First-principles data

Task: estimate the PET-OMat-S (machine-learned potential) result for La5PSb4 (space group I4/mmm, no. 139).
Answer: bulk modulus B 53 GPa

Task: estimate the DFT-PBEsol result for TaRh3 (space group P6_3/mmc, no. 194).
Answer: ΔH_f -0.60 eV per atom

Task: estimate the WC result for Ti2Rh2Co2ZnAl (space group P-4m2, no. 115).
Answer: average DOS within approximately ±0.2 eV of the Fermi level 0.617 states/eV per atom

Q: What does DD-PBE0 give for AgCdAlTe3 (space group Cm, no. 8) (+1.6% biaxial strain in the (001) plane)?
A: The theoretical E_g^dir is 0.987 eV.

Task: estimate the HSE12 result for GaAl3N2P2 (space group P3m1, no. 156) (-1.5% biaxial strain in the (11-20) plane).
Answer: theoretical bandgap energy 0.29 eV

Q: What does r²SCAN+D3(BJ) give for Sb2STe2 (space group P2/m, no. 10) (-1% uniaxial strain along [010])?
A: The median optical excitation energy is 1.858 eV, the strain-induced change in total energy is 0.601 meV atom⁻¹ and the uniaxial stress (tension positive) is -0.644 GPa.

Task: estimate the DFT-r2SCAN result for Sc2MnAuC (space group P4/mmm, no. 123) (remark: not the ground state; doubtful).
Answer: ΔH_f -0.69 eV per atom

Q: What does PET-OMat-S (machine-learned potential) give for V2CSb (space group P6_3/mmc, no. 194)?
A: The bulk modulus B is 147 GPa.

Task: estimate the BEEF-vdW result for AgAuBi8 (space group C222, no. 21).
Answer: V/N 32.0 Å³/atom

Task: estimate the DFT-PBEsol result for CrV3P4 (space group Pm, no. 6) (+2% biaxial strain in the (001) plane).
Answer: average DOS within approximately ±0.2 eV of the Fermi level 0.558 states/eV per atom, strain-induced change in total energy 8.964 meV atom⁻¹ and half-trace of the in-plane stress tensor (compression negative) 5.489 GPa

Q: What does MACE-MPA-0 (machine-learned potential) give for Ir3Co13 (space group Cmm2, no. 35)?
A: The lowest zone-centre optic mode frequency (negative when imaginary) is 82.98 cm-1.

Q: What does DFT-PBEsol give for BaMn2Ge2 (space group I4/mmm, no. 139) (no spin)?
A: The average DOS within approximately ±0.4 eV of the Fermi level is 1.548 states/eV per atom and the energy relative to the FM-initialized state is 400.4 meV per Mn atom.

Task: estimate the DFT (LDA) result for Ti3Ru2Ir (space group I4/mmm) (+2.4% biaxial strain in the (001) plane).
Answer: average DOS within approximately ±0.4 eV of the Fermi level 0.911 states/eV per atom

Task: estimate the r²SCAN+SOC result for CsVCl6 (space group F-43m, no. 216).
Answer: ΔH_f -1.51 eV per atom

Task: estimate the DFT-PBEsol result for ScInGa2O6 (space group Imm2).
Answer: theoretical bandgap energy 2.30 eV

Q: What does DFT-PBEsol give for CaTiCl6 (space group R-3m, no. 166) (remark: without LO-TO splitting)?
A: The highest phonon wavenumber at q = 0 (without LO–TO splitting) is 369 cm-1.

Task: estimate the DFT-PBEsol result for Ni2CoAl3 (space group P3m1).
Answer: V/N 12.4 Å³/atom

Q: What does MS0 give for Zr4ZnC2Bi (space group P-6m2, no. 187) (+2% biaxial strain in the (10-10) plane)?
A: The average DOS within approximately ±0.2 eV of the Fermi level is 0.544 states/eV per atom.

Q: What does DFT-r2SCAN give for CsKPdSe2 (space group Imm2, no. 44)?
A: The ΔH_f is -1.04 eV per atom.

Q: What does SevenNet-0 (machine-learned potential) give for Co3Ni2AgIn2 (space group R3m, no. 160) (remark: without LO-TO splitting)?
A: The highest phonon wavenumber at q = 0 (without LO–TO splitting) is 197 cm-1.

Q: What does DFT-r2SCAN give for Ba2SnP2 (space group Immm)?
A: The average DOS within approximately ±0.2 eV of the Fermi level is 0.196 states/eV per atom.

Task: estimate the DFT-PBEsol result for SmSF (space group P4/nmm, no. 129) (at 12 GPa).
Answer: average DOS within approximately ±0.2 eV of the Fermi level 2.796 states/eV per atom, near-E_F spin polarization 99.62 % and highest spin magnetic moment among all atomic sites 5.078 Bohr magnetons

Task: estimate the DFT-PBEsol result for Cd2SSe (space group Pmmn, no. 59) (remark: doubtful: it relaxed to a cell whose proportions differ from the given one's by over 8%).
Answer: V/N 21.1 Å³/atom

Experiment gives unstrained W18O49 (P2/m) a volume of 13.13 Å³/atom (diffraction).
Q: What does DFT-r2SCAN give for W18O49 (tungsten violet oxide) (space group P2/m, no. 10) (+0.75% biaxial strain in the (001) plane)?
A: The V/N is 13.3 Å³/atom.

Task: estimate the PET-OMAD-S (machine-learned potential) result for CsK5Sb2 (space group P3m1, no. 156).
Answer: lowest zone-centre optic mode frequency (negative when imaginary) 34.75 cm-1

Q: What does MACE-MPA-0 (machine-learned potential) give for Hg3Al2Se6 (space group R3, no. 146)?
A: The G_Hill is 13.60 GPa, the VRH Young's modulus is 35.17 GPa, the elastic stiffness coefficient c11 is 42.01 GPa, the elastic stiffness coefficient c12 is 19.29 GPa, the elastic stiffness coefficient c13 is 17.46 GPa and the elastic stiffness coefficient c33 is 65.78 GPa.

Q: What does HISS give for Cr2Au5Si (space group Pbam) (remark: not the ground state)?
A: The theoretical bandgap energy is 0.00 eV.

Task: estimate the DFT-PBEsol result for Cd5S4Se (space group R3m) (-1% biaxial strain in the (0001) plane).
Answer: harmonic mean of the directional hole effective masses 0.293 m_e, strain-induced change in total energy 1.814 meV atom⁻¹ and half-trace of the in-plane stress tensor (compression negative) -0.974 GPa

Q: What does DFT (LDA) give for TaP (tantalum monophosphide) (space group Cmcm, no. 63) (-2% biaxial strain in the (001) plane)?
A: The V/N is 14.2 Å³/atom.

Task: estimate the MACE-MPA-0 (machine-learned potential) result for MnRh2Pb4 (space group P4/mmm, no. 123) (remark: not the ground state).
Answer: G_Hill 22.16 GPa, VRH Young's modulus 60.16 GPa, elastic stiffness coefficient c11 104.9 GPa, elastic stiffness coefficient c12 57.75 GPa, elastic stiffness coefficient c13 50.78 GPa and elastic stiffness coefficient c33 104.5 GPa

Task: estimate the DFT-r2SCAN result for V3Re4Si (space group Pmmm, no. 47).
Answer: V/N 13.6 Å³/atom

Q: What does DFT-r2SCAN give for CoPt3Ni12 (space group P4/mmm, no. 123) (remark: doubtful: it includes the strain energy of another functional's geometry)?
A: The ΔH_f is -0.06 eV per atom.